Computed values

Mn2CoSn in F-43m; DFT-LDA (remark: doubtful); net magnetic moment 0.75 μB/atom; vs experimental value: saturation moment per atom = 0.745 μB (polycrystal, 5 K, SQUID)
Ti₆In₂N (titanium indium nitride) in P3̄m1, (101̄0) surface plane, 10.2 Å thin film; HSE12s; density of states within about 0.2 eV of the Fermi level 0.853 states/eV per atom